formula	space group	case	theory	remark	result	observed
rubidium scandium titanium nitride RbSc3Ti3N7	R3m, No. 160	-	DFT-r2SCAN	-	net spin moment 0.00 μB per atom	-
ordered Li2Rh2Pd4Ge1.5Si1.5 (100) surface	C2/m, No. 12	-	RPBE	on (100), C next to Pd, O to Pd and Si	DFT-RPBE energy of side-by-side CO2 dissociation products 0.50 eV	-
iridium cadmium phosphide Ir3Cd2P	P4132, No. 213	-	DFT-r2SCAN	-	net spin moment 0.00 μB per atom	-
tantalum phosphide Ta5P4	I4/m, No. 87	-	DFT-r2SCAN	-	E_f -0.79 eV/atom	-
Bi3GeHfO36Ta11	P1, No. 1	-	r2SCANh	-	calculated bandgap 4.22 eV	-
calcium palladium zinc silicide CaPdZnSi2	I-4m2, No. 119	-	DFT-r2SCAN	-	V/N 17.3 Å³ per atom	-
cesium sodium titanium oxide Cs3Na2Ti8O18	C2/m, No. 12	-	DFT-r2SCAN	the magnetic order is undecided	maximum on-site magnetic moment 0.27 Bohr magnetons; magnetisation μ0M 0.02 T; spin polarization ratio at the Fermi energy (absolute value) 78 %; min(E_non-FM) − EFM -2.5 meV per magnetic atom	-
In2SiO5	C2/c	-	DFT-HSE06	-	net spin moment 0.00 μB per atom	-
CaBe4SnO7	P63mc	-	r2SCAN+rVV10	-	bulk elastic modulus 200 GPa	-
intermetallic La4Ni3	I-43d, No. 220	face: (1 0 0)	a learned potential, on slabs that it relaxed and DFT didn't	-	mean surface energy γ of the equilibrium morphology (slabs relaxed by ML force field, not by DFT) 1.05 J/m²; fractional contribution of the dominant facet family to the Wulff surface area, using MLFF-relaxed rather than DFT-relaxed slabs 34 %; Wulff shape flatness (MLIP-relaxed slabs, no DFT relaxation) 1; elongation of the Wulff construction from slabs optimized with a machine learning interatomic potential but not with DFT 1; sphericity of the equilibrium crystal shape from slabs relaxed with a machine-learning potential rather than DFT 0.99; relative area of the {100} form in the equilibrium morphology (slabs optimised with a machine-learning force field, not by DFT) 4 %	-
intermetallic VFeRuAl	P4/nmm, No. 129	-	DFT-r2SCAN	-	mass per unit volume 7.51 g/cm³; energy relative to competing phases 39 meV/atom; cohesive energy of the solid 5.27 eV/atom; D(EF) 0.44 per eV per atom	-
copper niobium oxide CuNbO3	C2/c, No. 15	-	DFT-r2SCAN	-	bulk elastic modulus 72 GPa	-
hexagonal CW	-	-	DFT-r2SCAN	-	V/N 10.4 Å³ per atom	volume 10.38 Å³/atom (diffraction)
Al3Ge3NNa4O14	P-4, No. 81	-	DFT-HSE06	-	calculated lowest direct bandgap 4.96 eV; calculated Eg (with SOC) 4.96 eV	-
ZnGa2S4	I-42m	-	DFT-r2SCAN	-	V/N 20.8 Å³ per atom	-
strontium aluminum silicide Sr3Al10Si2	I4/mmm, No. 139	(118) surface	DFT-r2SCAN	-	surface energy per unit area 0.80 J/m²	-